- GaNi<sub>2</sub>CaSi (space group I4mm): DFT-PBEsol bulk modulus B 99 GPa
- BeSiB (space group F-43m): HISS mean density of states in a window of roughly ±0.2 eV centred on E<sub>F</sub> 0.307 states/eV per atom, mean carrier speed at the Fermi energy 11.30 10⁵ m/s
- Mn<sub>3</sub>ZnTe<sub>4</sub> (space group R3m): DFT-r2SCAN (remark: not the ground state) effective mass of electrons 2.80 m_e
- Ag<sub>2</sub>HgI<sub>4</sub> (space group I-42m): DFT-HSE06 average volume per atom 40.0 Å³/atom; vs experiment: Ag2HgI4 (I-4): volume = 36.01 Å³/atom (diffraction)
- Zn<sub>2</sub>MgSe<sub>3</sub> (space group I-4m2), biaxial ε<sub>∥</sub> = -3%, (001) plane: LDA (VWN) calculated energy gap 1.42 eV
- LaHfNbO6 (space group P-31c): DFT-r2SCAN average volume per atom 14.3 Å³/atom
- Bi<sub>2</sub>Sc<sub>3</sub>Se (space group Immm): DFT-r2SCAN (remark: without LO-TO splitting) highest Γ-point phonon frequency 221 cm-1
- AlGaB<sub>2</sub>N<sub>4</sub> (space group Cm), biaxial ε<sub>∥</sub> = -1.6%, (100) plane: SevenNet-l3i5 (machine-learned potential) ΔE vs. the undeformed cell 7.620 meV atom⁻¹, half-trace of the in-plane stress tensor (compression negative) -9.283 GPa
- SnCuBa (space group P-6m2): DFT-PBEsol elastic constant C<sub>13</sub> 27.03 GPa, elastic constant C<sub>33</sub> 59.65 GPa, elastic constant C<sub>44</sub> 18.65 GPa, polycrystalline Poisson's ratio ν (Hill average) 0.349, longitudinal wave velocity of the polycrystalline aggregate 3.268 km s⁻¹, polycrystalline transverse sound velocity 1.572 km s⁻¹
- YScN<sub>2</sub> (space group P-3m1): AK13 orientationally averaged effective hole mass (harmonic average) 0.459 m_e
- NiNbTi (space group Ima2): DFT-PBEsol bulk modulus B 181 GPa
- B5N3As2 (space group Imm2): DFT-PBEsol formation energy -0.30 eV atom⁻¹
- AlInScN<sub>3</sub> (space group P3m1), -1.5% [1-100] uniaxial strain: PET-MAD-S 1.6 (machine-learned potential) ΔE vs. the undeformed cell 2.685 meV atom⁻¹, σ<sub>uniaxial</sub> (tensile > 0) -5.428 GPa
- Ta<sub>2</sub>Se<sub>3</sub> (space group P2<sub>1</sub>/m), biaxial ε<sub>∥</sub> = -3%, (010) plane: DFT (LDA) average volume per atom 18.3 Å³/atom
- Sn<sub>3</sub>WS<sub>6</sub>Te<sub>2</sub> (space group P3m1), in the WMo<sub>3</sub>S<sub>6</sub>Te<sub>2</sub> lattice: optB86b-vdW (remark: doubtful) mean density of states in a window of roughly ±0.4 eV centred on E<sub>F</sub> 0.313 states/eV per atom
- YFrTe<sub>2</sub> (space group P6<sub>3</sub>/mmc): DFT-PBEsol static k value 13.5